According to DFT-PBEsol, LiCr2IO6 (R3) has a mean atomic volume of 10.6 Å3/atom.
At the SOGGA level, rock-salt cobaltous oxide (Fm$\bar{3}$m) (-1.6% biaxial strain parallel to (110)) (remark: not the ground state) shows a mean atomic volume of 9.0 Å3/atom. In the lab, unstrained CoO (Fm-3m) shows a volume of 9.71 Å³/atom (diffraction).